DFT results

| Formula | Space group | Case | experimental value | Theory | Result |
|---|---|---|---|---|---|
| hexagonal K3Bi | P63/mmc | - | - | GGA-PBE | frequency of the lowest Γ-point optical mode (negative values denote imaginary frequencies) 27.43 cm⁻¹ |
| Al3PAsSb | P3m1 | at 2 GPa | - | PET-MAD-S 1.6 (machine-learned potential) | frequency of the lowest Γ-point optical mode (negative values denote imaginary frequencies) 57.10 cm⁻¹ |
| ordered AlP0.25As0.75 | R3m | - | - | GGA-PBEsol | frequency of the lowest Γ-point optical mode (negative values denote imaginary frequencies) 58.81 cm⁻¹; ⟨ε∞⟩ 9.222; static refractive index n(0) averaged over directions 3.037 |
| Mg2TlAl | F-43m | - | - | GGA-PBE | frequency of the lowest Γ-point optical mode (negative values denote imaginary frequencies) 100.4 cm⁻¹ |
| AlPb2VO6 | Amm2 | - | - | PET-MAD-S 1.6 (machine-learned potential) | frequency of the lowest Γ-point optical mode (negative values denote imaginary frequencies) 50.36 cm⁻¹ |
| ZrSi3O8 | Cmmm | - | - | PET-OMat-S (machine-learned potential) | frequency of the lowest Γ-point optical mode (negative values denote imaginary frequencies) -79.35 cm⁻¹ |
| wurtzite magnesium telluride | - | +1.5% biaxial strain in the (0001) plane | - | PBE+D3(BJ) | frequency of the lowest Γ-point optical mode (negative values denote imaginary frequencies) 37.03 cm⁻¹ |
| CdHgZn2S4 | P3m1 | - | - | GGA-PBE | frequency of the lowest Γ-point optical mode (negative values denote imaginary frequencies) 25.37 cm⁻¹ |
| orthorhombic SiSe2 | Ibam | +1.5% biaxial strain in the (001) plane, other dimensions held | - | r2SCAN+D3(BJ) | frequency of the lowest Γ-point optical mode (negative values denote imaginary frequencies) 46.52 cm⁻¹ |
| Ce2CoAgIn | Pmc21 | - | - | MACE-MPA-0 (machine-learned potential) | frequency of the lowest Γ-point optical mode (negative values denote imaginary frequencies) 43.94 cm⁻¹ |
| WO3 (tungsten(VI) oxide) | P-421m | +0.5% uniaxial strain along [110] | - | r²SCAN | frequency of the lowest Γ-point optical mode (negative values denote imaginary frequencies) -49.06 cm⁻¹ |
| ordered Na1.5Li1.5As | P3m1 | - | - | GGA-PBE | frequency of the lowest Γ-point optical mode (negative values denote imaginary frequencies) 50.91 cm⁻¹ |
| 2H-tungsten diselenide | - | -3% biaxial strain in the (0001) plane | unstrained WSe2 (P63/mmc): refractive index 4.5 | PBE+D3(BJ) | frequency of the lowest Γ-point optical mode (negative values denote imaginary frequencies) 28.18 cm⁻¹; ⟨ε∞⟩ 13.25; static refractive index n(0) averaged over directions 3.640 |
| SnSSe | - | two-dimensional crystal, +1.2% biaxial strain in its plane | - | PET-MAD-S 1.6+D3(BJ) (machine-learned potential) | frequency of the lowest Γ-point optical mode (negative values denote imaginary frequencies) 132.2 cm⁻¹ |
| TlInI2 | P4/mmm | - | - | GGA-PBEsol | frequency of the lowest Γ-point optical mode (negative values denote imaginary frequencies) 17.68 cm⁻¹ |
| SiGe | R-3m | +3% biaxial strain in the (10-10) plane | - | GFN1-xTB (tight binding) | frequency of the lowest Γ-point optical mode (negative values denote imaginary frequencies) 76.06 cm⁻¹ |
| BN (boron nitride) | Fmm2 | -3% uniaxial strain along [010] | - | DFT-LDA | frequency of the lowest Γ-point optical mode (negative values denote imaginary frequencies) 752.9 cm⁻¹ |
| ScBN2 | P3m1 | - | - | PET-OMAD-S (machine-learned potential) | frequency of the lowest Γ-point optical mode (negative values denote imaginary frequencies) 81.54 cm⁻¹ |
| ZrSi5C4Ge2 | Pmm2 | - | - | PET-OMat-S (machine-learned potential) | frequency of the lowest Γ-point optical mode (negative values denote imaginary frequencies) 36.11 cm⁻¹ |
| tetragonal potassium niobate | - | - | KNbO3 (Amm2): electronic permittivity 4.69, refractive index 2.2 (single crystal, at 633 nm); KNbO3 (orthorhombic, Amm2): size of the birefringence 0.1323 (single crystal, at 1064 nm) | GGA-PBE | frequency of the lowest Γ-point optical mode (negative values denote imaginary frequencies) -121.7 cm⁻¹; ⟨ε∞⟩ 5.401; static refractive index n(0) averaged over directions 2.324; extraordinary minus ordinary refractive index -0.325 |
| rhombohedral Sb | R-3m | +2% biaxial strain in the (0001) plane, other dimensions held | - | GGA-PBEsol | frequency of the lowest Γ-point optical mode (negative values denote imaginary frequencies) 83.53 cm⁻¹ |
| In2GaPSb2 | I-4m2 | -1% uniaxial strain along [001] | - | r²SCAN | frequency of the lowest Γ-point optical mode (negative values denote imaginary frequencies) 48.25 cm⁻¹ |
| Ga2AlP2Sb | P3m1 | - | - | PET-MAD-S 1.6 (machine-learned potential) | frequency of the lowest Γ-point optical mode (negative values denote imaginary frequencies) 56.43 cm⁻¹ |
| AgInAsCl | R3m | - | - | MACE-MPA-0 (machine-learned potential) | frequency of the lowest Γ-point optical mode (negative values denote imaginary frequencies) 21.48 cm⁻¹ |
| ordered InSe0.5S0.5 | - | two-dimensional crystal, -1.2% biaxial strain in its plane | - | GGA-PBE | frequency of the lowest Γ-point optical mode (negative values denote imaginary frequencies) 34.56 cm⁻¹ |
| ordered SnSe0.5Te0.5 | R-3m | on the lattice of Pb2SeTe | - | GGA-PBEsol | frequency of the lowest Γ-point optical mode (negative values denote imaginary frequencies) -49.38 cm⁻¹ |
| SbNi2AlO6 | R3 | - | - | PET-OMat-S (machine-learned potential) | frequency of the lowest Γ-point optical mode (negative values denote imaginary frequencies) 181.8 cm⁻¹ |
| ZrO2 (zirconium dioxide) | P42/nmc | -0.8% uniaxial strain along [100] | ZrO2 (tetragonal, P42/nmc): refractive index 2.05 (film, visible region, approximate); unstrained ZrO2 (tetragonal, P42/nmc): electronic permittivity 4.9 (average over directions) | GGA-PBEsol | frequency of the lowest Γ-point optical mode (negative values denote imaginary frequencies) 104.9 cm⁻¹; ⟨ε∞⟩ 5.592; static refractive index n(0) averaged over directions 2.365 |
| ordered Ga0.8Al0.2As0.4Sb0.6 | R3m | - | - | PET-MAD-S 1.6 (machine-learned potential) | frequency of the lowest Γ-point optical mode (negative values denote imaginary frequencies) 37.33 cm⁻¹ |
| ordered InP0.5Sb0.5 | P-4m2 | on the lattice of In2PAs | - | GGA-PBE | frequency of the lowest Γ-point optical mode (negative values denote imaginary frequencies) 28.30 cm⁻¹ |
| β-quartz germania | - | - | GeO2 (P42/mnm): electronic permittivity 4.1 (in the basal plane); GeO2 (amorphous): refractive index 1.607 (at 589 nm); GeO2 (hexagonal, P3121): size of the birefringence 0.04 | GGA-PBEsol | frequency of the lowest Γ-point optical mode (negative values denote imaginary frequencies) -110.9 cm⁻¹; ⟨ε∞⟩ 2.776; static refractive index n(0) averaged over directions 1.666; extraordinary minus ordinary refractive index 0.011 |
| HgZnSTe | R3m | at 6 GPa | - | Stillinger-Weber (force field) | frequency of the lowest Γ-point optical mode (negative values denote imaginary frequencies) 60.18 cm⁻¹ |